Computed values

SrMg2As2 (P-3m1), +4.5% uniaxial strain along [0001] by GGA-PBEsol => lattice constant a 4.365 Å, lattice constant c 7.673 Å, density 3.752 g/cm³, mean distance to the nearest neighbour 2.772 Å, shortest distance from As to its first shell of neighbours 2.659 Å, longest distance from As to its first shell of neighbours 2.794 Å
Cu2HfP2 (P-3m1), at 8 GPa by r2SCAN meta-GGA => lattice constant a 3.720 Å, lattice constant c 6.026 Å, density 8.452 g/cm³, mean distance to the nearest neighbour 2.331 Å, shortest distance from Cu to its first shell of neighbours 2.259 Å, longest distance from Cu to its first shell of neighbours 2.335 Å; vs observed: Cu2HfP2 (P-3m1) at ambient pressure: a = 3.799, c = 6.16 Å (powder)
L12 Pt3In (Pm-3m) by r2SCAN meta-GGA => lattice constant a 4.014 Å, density 17.97 g/cm³, mean distance to the nearest neighbour 2.838 Å; vs observed: a = 3.99 Å (Cu3Au type), density = 18.33 g/cm³ (yixunite)
Mg3SSe2 (Immm, No. 71) by r2SCAN meta-GGA => lattice constant a 3.797 Å, lattice constant b 5.380 Å, lattice constant c 11.41 Å, density 3.747 g/cm³, mean distance to the nearest neighbour 2.655 Å, shortest distance from S to its first shell of neighbours 2.619 Å
TiMo3Si2C6 (P3m1, No. 156), -1.5% uniaxial strain along [0001] by r2SCAN meta-GGA => lattice constant a 3.174 Å, lattice constant c 16.40 Å, density 5.383 g/cm³, mean distance to the nearest neighbour 1.944 Å, shortest distance from Ti to its first shell of neighbours 1.975 Å, longest distance from Ti to its first shell of neighbours 2.105 Å
manganese thiogallate (I-4, No. 82), -1.5% biaxial strain in the (001) plane by HSE06 hybrid DFT => lattice constant a 5.428 Å, lattice constant c 10.45 Å, density 3.480 g/cm³, mean distance to the nearest neighbour 2.306 Å, shortest distance from Ga to its first shell of neighbours 2.285 Å, longest distance from Ga to its first shell of neighbours 2.287 Å; vs observed: unstrained MnGa2S4 (I-4): a = 5.46 Å (single crystal, X-ray diffraction); unstrained MnGa2S4 (α, C2/c): density = 3.6 g/cm³ (X-ray density)
In2AlBAs4 (Amm2, No. 38), +0.75% biaxial strain in the (001) plane by r2SCAN meta-GGA => lattice constant a 4.021 Å, lattice constant b 8.035 Å, lattice constant c 11.48 Å, density 5.077 g/cm³, mean distance to the nearest neighbour 2.338 Å, shortest distance from B to its first shell of neighbours 2.153 Å
Cd3HgS2Te2 (R3m, No. 160) by r2SCAN meta-GGA => lattice constant a 4.398 Å, lattice constant c 43.24 Å, density 5.895 g/cm³, mean distance to the nearest neighbour 2.627 Å
MnFeInGa (Pmmm, No. 47), -1% biaxial strain in the (010) plane by r2SCAN meta-GGA => lattice constant a 3.864 Å, lattice constant b 3.921 Å, lattice constant c 4.051 Å, density 7.989 g/cm³, mean distance to the nearest neighbour 2.753 Å, shortest distance from In to its first shell of neighbours 2.753 Å
cubic KTO by HSE06 hybrid DFT => lattice constant a 3.988 Å, density 7.017 g/cm³, mean distance to the nearest neighbour 2.159 Å; vs observed: a = 3.989 Å (single crystal), density = 7.015 g/cm³ (cubic, single crystal)
C49 zirconium disilicide, at 12 GPa by r2SCAN meta-GGA => lattice constant a 3.609 Å, lattice constant b 14.29 Å, lattice constant c 3.596 Å, density 5.279 g/cm³, mean distance to the nearest neighbour 2.520 Å, shortest distance from Si to its first shell of neighbours 2.363 Å; vs observed: ZrSi2 (Cmcm): a = 3.698, b = 14.761, c = 3.665 Å (X-ray powder diffraction, on the paper's own axes); ZrSi2 (orthorhombic, Cmcm) at ambient pressure: density = 4.88 g/cm³ (theoretical density)
InSnSb (P63mc, No. 186), +1.2% uniaxial strain along [0001] by r2SCAN meta-GGA => lattice constant a 4.295 Å, lattice constant c 11.31 Å, density 6.531 g/cm³, mean distance to the nearest neighbour 3.042 Å, shortest distance from In to its first shell of neighbours 3.136 Å, longest distance from In to its first shell of neighbours 3.220 Å
CoCu2Sn2 (P3m1, No. 156), at 16 GPa by r2SCAN meta-GGA => lattice constant a 4.073 Å, lattice constant c 5.091 Å, density 9.616 g/cm³, mean distance to the nearest neighbour 2.473 Å, mean distance from the Sn site to its 11 nearest neighbours 2.732 Å
lead(IV) chloride (C2/c, No. 15), at 4.5 GPa by r2SCAN+D3(BJ) => lattice constant a 11.23 Å, lattice constant b 4.943 Å, lattice constant c 9.693 Å, density 4.793 g/cm³, mean distance to the nearest neighbour 2.386 Å, shortest distance from Cl to its first shell of neighbours 2.386 Å
C2HgN2S2 (C2/m, No. 12) by HSE06+D3 => lattice constant a 10.90 Å, lattice constant b 4.060 Å, lattice constant c 6.563 Å, density 3.636 g/cm³, mean distance to the nearest neighbour 1.482 Å, β of the conventional cell 95.08 °; vs observed: a = 10.878, b = 4.042, c = 6.435 Å (single crystal, single-crystal diffraction, on the paper's own axes), density = 3.71 g/cm³ (monoclinic, 298 K)
Hf2Cr3Mn (R-3m, No. 166), +2.4% uniaxial strain along [11-20] by r2SCAN meta-GGA => lattice constant a 4.961 Å, lattice constant c 12.07 Å, density 10.83 g/cm³, mean distance to the nearest neighbour 2.607 Å, shortest distance from Mn to its first shell of neighbours 2.469 Å, longest distance from Mn to its first shell of neighbours 2.480 Å